First-principles data

formula	space group	case	functional	remark	result	expt.
ordered Cd0.5Zn0.5Te	P3m1	-	PBE	-	volume 33 Å³ per atom	-
Sr2ScTaO6	Amm2	-	PBE	doubtful: it includes the strain energy of another functional's geometry	formation energy -3.1 eV per atom	-
Na6S5O	P3	uniaxial strain ∥ [1-100]: -1%	PBEsol	-	energy relative to the unstrained cell 0.266 meV/atom; uniaxial stress, positive in tension -0.387 GPa	-
MnFe2Co4Ni5	Pmm2	-	MACE-MPA-0 (machine-learned potential)	without LO-TO splitting	highest zone-center phonon frequency 249 cm⁻¹	-
vanadium nitride	Fm-3m	in the unit cell of NbN	PBEsol	doubtful	spin polarisation near the Fermi level 20.78 %	-
4H-silicon carbide	-	starting from the P63mc structure	non-SCC DFTB (tight binding)	-	volume 11 Å³ per atom	SiC (R3m): volume 10.36 Å³/atom (diffraction)
CdZn2S3	P3m1	uniaxial strain ∥ [11-20]: +1.5%	HSE06@PBE	-	theoretical smallest direct gap 2.340 eV	-
HfTiSiGe	Pmm2	-	PBE	-	lattice constant a 3.810 Å; lattice constant b 7.506 Å; lattice constant c 4.756 Å; density 7.987 g/cm³; mean distance to the nearest neighbour 2.645 Å; shortest distance from Hf to its first shell of neighbours 2.742 Å	-